HSE06 predicts that Ni on the Au site in Sn$_{4}$AuRb$_{3}$ (#59) (1 in 4) (remark: doubtful: a hybrid seldom loses a moment, so this one has probably kept a false state from its start) has a calculated max. energy gap near E$_{F}$ of 0.690 eV, a calculated energy gap between occupied and unoccupied states of 0.000 eV, a net magnetic moment of the simulation cell (spin only) of 0.001 μB and a maximum local spin moment of 0.015 μB.

r²SCANh gives Cr on the Sn site in ordered chalcopyrite zinc tin phosphide (1 in 8) a calculated max. energy gap near E$_{F}$ of 0.812 eV, a calculated energy gap between occupied and unoccupied states of 0.812 eV, a net magnetic moment of the simulation cell (spin only) of 2 μB and a maximum local spin moment of 2.530 μB. Measurements on ZnSnP2 (chalcopyrite, I-42d) find a band gap of 1.45 eV (300 K, direct, undoped).

SOGGA predicts that Cr substituting for V (site 3 of 3) in Ba2V3O9 (P21) (1 in 6) (remark: doubtful) has a calculated max. energy gap near E$_{F}$ of 1.036 eV.

r²SCAN+D4 gives O on the N site (site 4 of 4) in AlIn$_{3}$N$_{4}$ (#7) (1 in 16) a calculated max. energy gap near E$_{F}$ of 0.778 eV and a calculated energy gap between occupied and unoccupied states of 0.000 eV.

HSE06 predicts that neutral O in an interstitial position in GaIn$_{4}$PAs$_{4}$ (#8) (30-atom cell) has a calculated max. energy gap near E$_{F}$ of 0.762 eV and a calculated energy gap between occupied and unoccupied states of 0.762 eV.

r2SCAN predicts that Pb on the In site in Al$_{4}$GaIn$_{2}$P$_{7}$ (#44) (1 in 4) (remark: doubtful) has a calculated max. energy gap near E$_{F}$ of 0.726 eV.

HSE06 predicts that a neutral Te vacancy in Cd$_{3}$Se$_{2}$Te (#43) (24-atom cell) has a calculated max. energy gap near E$_{F}$ of 1.603 eV and a calculated energy gap between occupied and unoccupied states of 1.603 eV.

HSE06 predicts that Br on the Se site (site 3 of 5) in Sn$_{2}$Pb$_{8}$Se$_{5}$Te$_{5}$ (#1) (1 in 10) has a calculated max. energy gap near E$_{F}$ of 0.708 eV and a calculated energy gap between occupied and unoccupied states of 0.000 eV.

B1WC gives Tl$_{2}$BaS$_{2}$ (#166) a calculated max. energy gap near E$_{F}$ of 2.342 eV and a calculated energy gap between occupied and unoccupied states of 2.342 eV.

HSE06 gives Ti on the W site in WBa$_{2}$O$_{5}$ (#62) (1 in 4) (remark: doubtful) a calculated max. energy gap near E$_{F}$ of 2.115 eV. As measured, undoped WBa2O5 (Pnma) has a band gap of 3.9 eV (powder, UV-vis diffuse reflectance).

GW (G0W0 from r²SCAN) gives a neutral native S interstitial in barium sulfide (BaS) (#166) (under +0.8% of biaxial strain in the (111) plane, 32-atom cell) a calculated max. energy gap near E$_{F}$ of 3.066 eV and a calculated energy gap between occupied and unoccupied states of 3.066 eV. Experiment gives undoped BaS (Fm-3m) a band gap of 4.0 eV.

GW (G0W0 from PBE) predicts that a neutral Al-on-Ga antisite (site 1 of 2) in InGa2Al5P8 (Pm) (32-atom cell) has a calculated max. energy gap near E$_{F}$ of 2.242 eV and a calculated energy gap between occupied and unoccupied states of 2.242 eV.

DD-RSH-CAM gives Sn on the Ge site in pyrite-type GeN$_{2}$ (#205) (1 in 8) a calculated max. energy gap near E$_{F}$ of 3.811 eV and a calculated energy gap between occupied and unoccupied states of 3.811 eV.

r²SCAN+rVV10 gives Al substituting for Sn (site 1 of 2) in NaLiSn2Br6 (R3) (1 in 6) (remark: doubtful) a calculated max. energy gap near E$_{F}$ of 1.139 eV.

HSE06 gives chalcopyrite cadmium silicon arsenide a calculated max. energy gap near E$_{F}$ of 1.435 eV and a calculated energy gap between occupied and unoccupied states of 1.435 eV. As measured, CdSiAs2 (I-42d) has a band gap of 1.6 eV (chalcopyrite, 298 K).

MS2 gives a neutral O interstitial in Sr2OsO6 (P-3) (27-atom cell) a calculated max. energy gap near E$_{F}$ of 0.618 eV and a calculated energy gap between occupied and unoccupied states of 0.618 eV.

OFR2 gives Nb on the Sn site in LN-type zinc metastannate (7.14% Nb) a calculated max. energy gap near E$_{F}$ of 1.498 eV and a calculated energy gap between occupied and unoccupied states of 0.000 eV. As measured, undoped ZnSnO3 (R3c) has a band gap of 3.4 eV.

HSE06 gives Ge on the B site in Ag$_{2}$B$_{2}$MnO$_{6}$ (#148) (1 in 8) a calculated max. energy gap near E$_{F}$ of 2.388 eV, a calculated energy gap between occupied and unoccupied states of 2.388 eV, a net magnetic moment of the simulation cell (spin only) of 13 μB and a maximum local spin moment of 3.803 μB.

HSE06 gives Sn on the Ga site (next to 4 Sb) in Ga$_{5}$PSb$_{4}$ (#82) (1 in 20) a calculated max. energy gap near E$_{F}$ of 0.867 eV and a calculated energy gap between occupied and unoccupied states of 0.000 eV.

r2SCAN predicts that Hg substituting for Ga in InGaSe3 (C2/m) (1 in 6) (remark: doubtful: the moment doesn't fit the electron count, so bands are partly filled on this k-mesh) has a calculated max. energy gap near E$_{F}$ of 0.732 eV and a calculated energy gap between occupied and unoccupied states of 0.000 eV.

vdW-DF2 predicts that CuY$_{3}$O$_{6}$ (#2) has a calculated max. energy gap near E$_{F}$ of 3.049 eV and a calculated energy gap between occupied and unoccupied states of 0.835 eV.

r²SCAN+rVV10 gives H$_{2}$MnP$_{2}$O$_{7}$ (#15) a calculated max. energy gap near E$_{F}$ of 3.669 eV and a calculated energy gap between occupied and unoccupied states of 3.669 eV.

HSE06 gives Br substituting for Se in Cd2ZnSeTe2 (Cm) (1 in 6) a calculated max. energy gap near E$_{F}$ of 1.654 eV and a calculated energy gap between occupied and unoccupied states of 0.000 eV.

HSE06 predicts that Ta substituting for W in Zn3WN4 (Pmn21) (1 in 4) has a calculated max. energy gap near E$_{F}$ of 3.663 eV and a calculated energy gap between occupied and unoccupied states of 0.000 eV. Measurements on undoped Zn3WN4 (Pmn21) find a band gap of 4.0 eV (powder, diffuse reflectance).